Calculated properties

| Formula | Symmetry | System | Functional | Volume per atom [A^3/atom] | experiment |
|---|---|---|---|---|---|
| AuCuTe₂ | P3m1 | - | OFR2 | 26.4 | - |
| NbPd5Zn | P4/mmm | - | DFT-r2SCAN | 15.6 | - |
| AgAlSeS | P3m1 | - | DFT-r2SCAN | 19.9 | - |
| TlTa₃ | P4/mmm | - | DFT-r2SCAN | 18.9 | - |
| ZrSiC₂ | P3m1 | at 2.5 GPa | SOGGA11 | 13.1 | - |
| NiPTe | P3m1 | - | BEEF-vdW | 19.3 | - |
| BC8 silicon | - | at 8 GPa | GFN1-xTB (tight binding) | 18.6 | Si (Ia-3) at ambient pressure: volume 18.26 Å³/atom (diffraction) |
| PtLaSi | I4₁md | - | r²SCAN+SOC | 22.2 | - |
| Be2Si2P3As | C2 | - | DFT-PBEsol | 17.0 | - |
| Hg3PClI2 | Pm | - | DFT (LDA) | 28.5 | - |
| TaBe | Cmcm | - | DFT-PBEsol | 12.8 | - |
| HP1-silicon disulfide | P2₁/c | at 4 GPa | r²SCAN+D3(BJ) | 19.8 | SiS2 (I-42d) at ambient pressure: volume 21.34 Å³/atom (diffraction) |